Within DFT (PBEsol), ThCr2Si2-type LaCo2P2 (biaxially strained by +1% in the (110) plane) is found to have an ε_⊥ (normal to the (110) plane) of -0.810 %.

Within DFT (PBE), TaGe [P63/mmc] is found to have a softest optical mode frequency at q = 0 (negative if unstable) of 30.89 cm-1.

PbGe7 [P3m1] was studied in vdW-DF2, where its ΔH_f equals 0.1 eV/atom.

AlGaO3 [R3c] (+2.4% biaxial strain in the (0001) plane) was studied in DFT (PBE), where its effective mass of electrons equals 0.29 m0.

Sb2V4O11 [C2/m, #12] was studied in r2SCAN meta-GGA, where its magnetization M equals 0.2 μ_B/atom.

Within r2SCAN meta-GGA, InI [Cmcm] is found to have a melting temperature T_m of 487.8 K. In experiments on it, the melting point is 637.5 K (CRC Handbook value).

zirconium trisulphide (ZrS3) [P21/m, #11] (lattice parameters set to TiS3 values) was studied in PBE+D3(BJ), where its bulk modulus equals 90 GPa.

anhydrous calcium sulfate (CaSO4) [F-43m, #216] (+1% [001] uniaxial strain) was studied in MACE-MPA-0+D3(BJ) (machine-learned potential) (remark: without LO-TO splitting), where its highest-frequency Γ mode without LO–TO splitting equals 1064 cm-1. Experimentally, unstrained CaSO4 (Cmcm) has a highest zone-centre phonon of 1160 cm⁻¹ (Raman).

Within DFT-LDA, Zr2Si3C3Sn2 [R3m, #160] is found to have a V/N of 16 Å³/atom.

Within CHGNet 0.3.0+D3(BJ) (machine-learned potential), AlBN2 [Pmc21] (+2% uniaxial strain along [100]) is found to have an E(ε) − E(0) of 3.145 meV atom⁻¹ and a stress along the uniaxial loading direction (positive for tension) of 5.805 GPa.

Within DFT (PBE), PtIrSi2 [P21/m, #11] is found to have a crystallographic density D_x of 12.34 g/cm^3, a mean nearest-neighbor separation of 2.423 Å, a lattice constant a of 5.473 Å, a b-axis lattice constant of 3.580 Å, a c-axis lattice parameter of 6.095 Å and a lattice angle β of the conventional cell of 90.65 deg.

Within DFT-LDA, B2NP [P3m1] (+1% biaxial strain in the (11-20) plane) is found to have an E(ε) − E(0) of 3.231 meV atom⁻¹ and an average of the two in-plane principal stresses (tension taken as positive) of 5.952 GPa.

Ge2C [P3m1] (at 4 GPa) was studied in GFN1-xTB (tight binding), where its V/N equals 16 Å³/atom.

Within DFT-LDA, rutile tin(IV) oxide [P42/mnm, #136] (biaxially strained by +2% in the (110) plane) is found to have a V/N of 12 Å³/atom. When unstrained SnO2 (P42/mnm) is measured, the volume is 11.92 Å³/atom (diffraction).

Within mBJ, lead zirconate titanate 50/50 (Pb2ZrTiO6) [Pmm2, #25] is found to have a computed direct band gap of 3.096 eV.

Within PET-OMat-S (machine-learned potential), InGa3Sb4 [R3m, #160] is found to have a bulk modulus of 40 GPa.

Within DFT (PBEsol), Sc2GaN3 [C2/m] is found to have a computed E_g of 0.6 eV.

BaPbTi2O6 [P4/mmm, #123] (at a pressure of 10 GPa) was studied in DFT (PBEsol) (remark: without LO-TO splitting), where its highest-frequency Γ mode without LO–TO splitting equals 746 cm-1.

PbSi4C5 [R3m, #160] was studied in PET-MAD-S 1.6 (machine-learned potential), where its ΔH_f equals 0.2 eV/atom.

CdZnSeTe [P3m1] (-0.8% uniaxial strain along [11-20]) was studied in Stillinger-Weber (force field) (remark: without LO-TO splitting), where its highest-frequency Γ mode without LO–TO splitting equals 298 cm-1.

dicesium trisulfide (Cs2S3) [Cmc21, #36] (applied [010]–[001] shear of +1.8%) was studied in HSE06@PBE, where its computed direct band gap equals 2.447 eV.

A sheet of ZrSnSe4 (+2% uniaxial strain in its plane, at right angles to a shortest lattice vector) was studied in r2SCAN meta-GGA, where its N(E) within ~0.2 eV of E_F equals 0.163 states/eV per atom.

HfTiVN3 [P3m1, #156] (biaxially strained by -0.8% in the (10-10) plane) was studied in r2SCAN meta-GGA, where its N(E) within ~0.2 eV of E_F equals 0.476 states/eV per atom, its E(ε) − E(0) equals 2.466 meV atom⁻¹ and its average of the two in-plane principal stresses (tension taken as positive) equals -4.556 GPa.

Within SCAN, TiWGe [P-62m, #189] (at a pressure of 3 GPa) is found to have a computed E_g of 0.0 eV.